First-principles data

ScPaF8 [P422]; r2SCAN+rVV10; volume 11.8 A^3/atom
AgFe2OCl5 [Cm, No. 8]; r2SCAN+U+rVV10; volume 20.9 A^3/atom
Li2Pd3O7 [C2/m]; r2SCAN; volume 10.8 A^3/atom
Rb3I2 [I4/m, No. 87]; r2SCAN+rVV10; volume 55.9 A^3/atom
Cs2ZrTe3 [Cmcm]; PBE; volume 57.0 A^3/atom
Li47N11Te7 [Cm, No. 8]; r2SCAN; volume 12.8 A^3/atom
Ni2TeSe3 [P2_1, No. 4], ISPIN = 1; r2SCAN; volume 18.3 A^3/atom
BaCo2Ga2 [I4/mmm, No. 139]; r2SCAN; volume 20.8 A^3/atom
Cs2O3(ClO4) [Imm2, No. 44]; r2SCAN; volume 19.3 A^3/atom
KBC5 [I-4m2, No. 119]; r2SCAN; volume 7.4 A^3/atom
As2SeS2 [C2, No. 5]; r2SCAN+rVV10; volume 24.8 A^3/atom
AlPO4 [I-4]; r2SCAN; volume 15.4 A^3/atom [observed: volume = 12.94 Å³/atom (diffraction)]
PbS [R3m, No. 160]; r2SCAN; volume 41.7 A^3/atom [observed: PbS (Fm-3m): volume = 26.15 Å³/atom (diffraction)]
Sc2AlTe2Br5 [C2/m, No. 12]; r2SCAN+D4; volume 32.0 A^3/atom
NaGaSiS4 [I-4, No. 82]; HSEsol; volume 23.7 A^3/atom
Sc2O2(SO4) [C222, No. 21]; PBE0; volume 14.7 A^3/atom